Simulation summary

beta-GaSe (P63/mmc), sheet, 2 layers
functional: HSE06@PBE
calculated minimum direct band gap: 2.313 eV
lab value: bulk GaSe (P63/mmc): smallest direct gap = 1.97 eV (powder, diffuse reflectance)

Na2GaAlO4 (C2/m), neutral Ga antisite on the Al site (Ga_Al), 32-site supercell
functional: DFT (PBEsol)
average outward breathing displacement of the defect's nearest neighbours: 0.059 Å
greatest distance moved by any host atom: 0.061 Å

Ga3N2As (P3m1), Si substituting for N (site 1 of 2), 1 in 8
functional: WC
density of states N(E) averaged over approximately EF ± 0.4 eV: 0.099 states/eV per atom

Cs2LiSbI4Br2 (Pm)
functional: DFT (PBE)
remark: doubtful
mh* (harmonic average over directions): 0.327 m_0

RhCo3Ni (Imm2)
functional: r²SCAN+rVV10
total magnetic moment per atom: 1.42 μB per atom

MnP, (001) film, about 9 Å thick
functional: DFT (PBE)
lattice parameter a: 3.170 Å
unit-cell parameter b: 5.200 Å
average nearest-neighbor distance: 2.282 Å
vertical height h between the lowest and highest atoms: 8.039 Å

Ga3AlP4 (P-4m2), C substituting for P (next to 4 Ga), 1 in 16
functional: r²SCAN+D3(BJ)
substitutional energy: 3.01 eV

InAl2As2P (P3m1), neutral In-on-P antisite, 54-atom cell
functional: DFT-LDA
remark: doubtful
total spin moment ms of the cell: 0.500 Bohr magnetons
maximum site-projected spin moment: 0.041 Bohr magnetons

Cd2SeTe (R3m)
functional: HSE06@PBE
calculated band gap: 0.81 eV

Zn2SnGeO6 (R3), Si substituting for Ge, 1 in 4
functional: PET-OMat-S (machine-learned potential)
substitutional energy: -2.46 eV

TaNb2MoAl12 (Pmmm)
functional: r2SCAN meta-GGA
formation energy from the elements: -0.42 eV per atom

ZnCdC2O6 (R-3)
functional: HSE06@PBE
calculated band gap: 5.27 eV

RuNiAl2(1 1 0) (P4/mmm), film 8.4 angstroms in thickness
functional: DFT (PBEsol)
E_surf: 2.18 J/m²

MgCdS2(11-20) (P3m1), film 4.1 angstroms in thickness
functional: r2SCAN meta-GGA
average nearest-neighbor distance: 2.393 Å
film thickness (nucleus to nucleus): 2.478 Å
minimum atomic pair distance r_min: 2.365 Å

IrPtO4 (P-42_1m)
functional: DFT (PBE)
lattice parameter a: 4.572 Å
unit-cell edge length c: 6.392 Å

Ge3Si3N8 (R3), O at the N position (O_N) (next to 3 Si), 1 of 16 replaced
functional: SevenNet-0 (machine-learned potential)
substitutional energy: -1.45 eV

alpha-quartz GeO2 (P3_121), neutral Ge vacancy (V_Ge), 27-site supercell
functional: DFT (PBEsol)
total spin moment ms of the cell: 4 Bohr magnetons
maximum site-projected spin moment: 0.837 Bohr magnetons

AgCuS (Cmcm)
functional: DFT (PBE)
volume: 18.9 Å^3/atom
lab value: volume = 18.00 Å³/atom (diffraction)

TiGe2(0 1 0) (Immm), film 5.3 angstroms in thickness
functional: DFT (PBEsol)
E_surf: 1.61 J/m²

NaLiTaNbO6 (R3)
functional: DFT (PBE)
mass density: 5.651 g/cm³
average nearest-neighbor distance: 1.976 Å
lattice parameter a: 5.401 Å
unit-cell edge length c: 13.95 Å
mean separation ⟨d⟩ between lithium and its 6 closest neighbors: 2.237 Å
mean separation ⟨d⟩ between sodium and its 6 closest neighbors: 2.437 Å

PtNiCu2 (Pmm2)
functional: DFT (PBE)
density of states N(E) averaged over approximately EF ± 0.2 eV: 0.984 states/eV per atom
⟨vF⟩: 2.758 10⁵ m/s

zinc-blende SnGe(1 1 0), 4.3 Å layer with hydrogen surface passivation
functional: MACE-MPA-0 (machine-learned potential)
surface energy referenced to the bulk and molecular H2: 0.350 J/m²

MgPbO2 (P4mm), 2D slab, 1L nanosheet
functional: PBE0@PBE
remark: doubtful
ionization energy: 5.37 eV

tetragonal ZrO2(1 0 1), film 5.9 angstroms in thickness
functional: r2SCAN meta-GGA
ionization energy: 6.90 eV

WSeTe (Pm), 2D slab, 2-layer stack
functional: r²SCAN+D3(BJ)
cleavage energy Ecl: 0.45 J/m²

Pd (Fm-3m)
functional: DFT (PBE)
lattice parameter a: 3.940 Å
mass density: 11.56 g/cm³
average nearest-neighbor distance: 2.786 Å
mean separation ⟨d⟩ between palladium and its 12 closest neighbors: 2.786 Å
lab value: a = 3.888 Å (face-centred cubic, 300 K, x-ray diffraction), density = 12 g/cm³ (at STP)

Heusler ScCu2In(1 1 0), film 6.7 angstroms in thickness
functional: DFT (PBE)
remark: doubtful: it includes the strain energy of another functional's geometry
E_surf: 1.26 J/m²

Sc2BiAlO6 (R-3)
functional: MACE-MPA-0 (machine-learned potential)
formation energy from the elements: -2.82 eV per atom

pyrochlore Lu2Zr2O7 (Fd-3m)
functional: DFT (PBEsol)
remark: doubtful
formation energy from the elements: -3.47 eV per atom

FeCo2Ni2 (C2/m), (100) surface, 14.2 Å film
functional: MEAM (force field)
E_surf: 2.06 J/m²

B4PN3, 2D slab
functional: DFT (PBE)
highest Γ-point phonon frequency of the simulation cell: 1250 cm-1

orthorhombic PtGe(0 0 1), film 12.1 angstroms in thickness
functional: optB88-vdW
remark: doubtful: it includes the strain energy of another functional's geometry
E_surf: 1.19 J/m²